| compound | symmetry | system | lab value | functional | remark | result |
|---|---|---|---|---|---|---|
| hexagonal Ti9V4Si | P6_3/mmc | - | - | DFT (PBE) | - | volume 16 Å³/atom |
| ZrO2 | P42/nmc | +2% uniaxial strain along [110] | unstrained ZrO2 (tetragonal, P42/nmc): band gap 5.8 eV | GW (G0W0@PBE) | - | theoretical bandgap 5.3 eV |
| tetragonal Ba2ZrTiO6 | P4/mmm | uniaxial [001] strain of +3% | - | DFT (LDA) | - | theoretical lowest direct bandgap 1.873 eV |
| cubic CdS | F-43m | lattice parameters set to CdSe values | unstrained CdS (P63mc): Young's modulus 45 GPa; unstrained CdS (hexagonal, P63mc): shear modulus 15 GPa (polycrystal, 293 K) | PBE+D3(BJ) | - | isotropic shear modulus μ (Hill approximation) 18.11 GPa; Young's modulus (Voigt–Reuss–Hill average) 45.36 GPa; elastic stiffness coefficient c11 45.58 GPa; elastic stiffness coefficient c12 23.01 GPa; elastic stiffness coefficient c44 24.87 GPa |
| rhombohedral CdCl2 | R-3m | - | - | rev-vdW-DF2 | - | isotropic shear modulus μ (Hill approximation) 10.66 GPa; Young's modulus (Voigt–Reuss–Hill average) 27.62 GPa; elastic stiffness coefficient c11 54.91 GPa; elastic stiffness coefficient c12 21.45 GPa; elastic stiffness coefficient c13 11.59 GPa |
| α-quartz SiO2 | - | - | SiO2 (P42/mnm): optical gap 8.75 eV (single crystal, 290 K, optical absorption threshold) | DFT (PBEsol) | - | theoretical lowest direct bandgap 6.031 eV |
| alpha-Sn | Fd-3m | at 1 GPa | - | DFT (PBE) | - | average DOS within approximately ±0.2 eV of the Fermi level 0.068 states/eV per atom |
| rhombohedral ZrTa4C5 | R-3m | at p = 5 GPa | - | DFT (PBE) | - | average DOS within approximately ±0.2 eV of the Fermi level 0.277 states/eV per atom |
| orthorhombic WMoCo2Al4 | Pmm2 | +1% biaxial strain in (001), no Poisson relaxation | - | vdW-DF-cx | not the ground state | average DOS within approximately ±0.2 eV of the Fermi level 0.855 states/eV per atom; spin polarization near EF 4.74 %; maximum site-projected spin moment 0.740 μB |
| cubic LuFeTe3 | Pm-3m | - | - | DFT (LDA) | doubtful | formation enthalpy 0.0 eV per atom |
| trigonal Cd4SSe2Te | P3m1 | (0001)-plane biaxial strain: -2% | - | Stillinger-Weber (force field) | - | strain energy Es 7.374 meV atom⁻¹; average in-plane stress (σxx + σyy)/2 (tensile > 0) -2.163 GPa |
| monoclinic Sc2Ga2Al3N7 | Cm | (001)-plane biaxial strain: -3.6% | - | DFT (PBE) | - | theoretical bandgap 2.0 eV |
| tetragonal ordered Sn0.5Si0.5O2 | I4_1/a | - | - | DFT (PBEsol) | - | theoretical bandgap 2.1 eV |
| CdGeO2Br2 | Pmm2 | - | - | DFT (LDA) | - | formation enthalpy -1.2 eV per atom |
| cubic NaS | F-43m | - | - | DFT (PBEsol) | - | total DOS at the Fermi energy 3.623 states/eV per atom; mean carrier speed at the Fermi energy 1.217 10⁵ m/s; relative total energy (P-62m phase taken as zero) 827.7 meV atom⁻¹ |
| NbMo3Si3Ge | Pm | - | - | PET-OMat-S (machine-learned potential) | - | lowest zone-center optical phonon frequency (negative if imaginary) 99.44 cm-1 |
| tetragonal Hg6STe5 | P-4m2 | - | - | Stillinger-Weber (force field) | - | volume 32 Å³/atom |
| monoclinic ordered Ta0.5Nb0.5Re | C2/m | - | - | DFT (PBEsol) | - | formation enthalpy -0.2 eV per atom |
| rhombohedral LiBiO3 | R-3 | - | - | SevenNet-l3i5 (machine-learned potential) | - | volume 13 Å³/atom |
| LiO4Cl | - | sheet | - | DFT (PBEsol) | - | average nearest-neighbor distance 1.548 Å; distance between the outermost atomic planes 1.695 Å; a 4.257 Å; mean bond length between the Cl site and its 4 nearest neighbours 1.455 Å |
| orthorhombic CaF2 | Pmc2_1 | - | CaF2 (Fm-3m): volume 13.50 Å³/atom (100 K, diffraction) | DFT (PBEsol) | - | volume 14 Å³/atom |
| rhombohedral ordered Pb3P0.5As1.5 | R-3m | +1.5% biaxial strain in (0001), no Poisson relaxation | - | DFT (PBE) | - | theoretical bandgap 0.0 eV |
| hexagonal PbHgSeTe | P6_3mc | (0001)-plane biaxial strain: +0.8% | - | PBE+D3(BJ) | - | theoretical bandgap 0.5 eV |
| rhombohedral ordered Ta0.4Nb0.6C | R-3m | lattice parameters set to Ta2Nb3N5 values | - | DFT (r2SCAN) | - | theoretical bandgap 0.0 eV |